First-principles data

r²SCAN run on K2MoNb2O9 (P1) finished: volume per atom = 13.1 Å³/atom
r²SCAN run on ReNiAl2 (I4/mmm) finished: shear modulus μ = 102 GPa, elastic modulus = 261 GPa
GGA-PBE run on Ho3NiPt2Sn3 (P-62m) finished: density ρ = 11.39 g cm⁻³, E_hull (compound itself excluded from the hull) = -29 meV per atom, total density of states (TDOS) at EF = 0.32 per eV per atom
GGA-PBEsol run on Rb2FeF4 (I4/mmm) finished: site magnetic moment (max.) = 3.27 μB, magnetic polarization J = 0.00 T
r²SCAN+U run on Cr4F12K3 (R-3m) finished: site magnetic moment (max.) = 3.18 μB, magnetic polarization J = 0.64 T, ferromagnetic stabilization energy relative to the lowest competing magnetic order = 4 meV per magnetic atom
r²SCAN run on Hf9Fe2Ni6 (P-31m) finished: total magnetic moment per atom = 0.00 μB/atom
r²SCAN+rVV10 run on F6IrRu (R-3) finished: total magnetic moment per atom = 0.12 μB/atom
r²SCAN run on Fe2MgO4 (R3m) finished: total magnetic moment per atom = 0.71 μB/atom [measured: Fe2MgO4 (spinel, Fd-3m): saturation moment per atom = 0.157 μB]
HSE run on Cs16Lu5Al11O32 (P1) finished: total magnetic moment per atom = 0.00 μB/atom
r²SCAN+U run on FeO3Zn (P-1) finished: theoretical band gap = 0.62 eV
HSEsol run on Au3KTe2 (P-3m1) finished: total magnetic moment per atom = 0.00 μB/atom
GGA-PBE run on AsCoCr (P-62m) finished: total magnetic moment per atom = 0.35 μB/atom
r²SCAN run on La4PdO7 (C2/m) finished: shear modulus μ = 57 GPa, elastic modulus = 148 GPa
r²SCAN+rVV10, for the best-conducting or the mean polarisation run on Pt2Se2Ta11W3 (P4mm), wavelength: 633, thickness: 10 finished: first plasmon energy Ep (best-conducting or mean polarisation) = 23.33 eV
derived from a Pourbaix diagram (r²SCAN+rVV10, with tabulated energies of ions and oxides) run on Mo3S3Se (R-3) finished: worst-case Pourbaix instability ΔG_pbx normalised per molybdenum atom (pH = 0, E = −0.2 to 0.2 V) = 0.62 eV
r²SCAN+U+rVV10 run on AgMnF4 (P-1) finished: density ρ = 5.33 g cm⁻³, E_hull (compound itself excluded from the hull) = 33 meV per atom
r²SCAN run on K2Li4Te3 (Pnma) finished: volume per atom = 27.9 Å³/atom
r²SCAN run on Bi4Gd2O9 (P42/mcm) finished: total magnetic moment per atom = 0.00 μB/atom
HSE run on Br4ClCsLa2 (I4/mcm) finished: theoretical band gap = 0.79 eV
r²SCAN linear response run on FeKS2 (C2/c), transition: Néel finished: Curie-Weiss temperature from linear response = -2307 K, magnon bandwidth from linear-response theory = 237 meV, magnon velocity from linear response = 97.9 km s⁻¹
r²SCAN run on RuO4 (C2/c) finished: volume per atom = 15.6 Å³/atom
r²SCAN+rVV10 run on Au4CsSb2 (I4/mmm) finished: total magnetic moment per atom = 0.00 μB/atom
r²SCAN+U run on Hg2SiO4 (I41/a) finished: total magnetic moment per atom = 0.00 μB/atom
r²SCAN+rVV10 run on Ag3CsHgTe3 (Cmme) finished: density ρ = 7.21 g cm⁻³, E_hull (compound itself excluded from the hull) = 46 meV per atom, atomization energy per atom = 2.67 eV per atom
r²SCAN run on PS3Zn (P42) finished: volume per atom = 28.5 Å³/atom
r²SCAN+U run on CaFeNiO6Sm (Pc) finished: enthalpy of formation = -2.35 eV per atom
HSE run on Br3Ga (P21/c) finished: theoretical Eg (direct) = 4.51 eV
GGA-PBE run on AlO3Tm (Pnma) finished: shear modulus μ = 116 GPa, elastic modulus = 290 GPa
HSE06+D3 run on Se3Zr (P21/m) finished: volume per atom = 22.4 Å³/atom [measured: volume = 23.89 Å³/atom (diffraction)]
r²SCAN run on Rb3AgSe (Pnma) finished: volume per atom = 49.8 Å³/atom
r²SCAN run on N2Sb2ThU (P4/nmm) (remark: the magnetic order is undecided) finished: total magnetic moment per atom = 0.32 μB/atom
HSEsol run on Cl24K10Pd5 (P4/mmm) finished: theoretical Eg (direct) = 1.71 eV, density ρ = 2.72 g cm⁻³, E_hull (compound itself excluded from the hull) = 14 meV per atom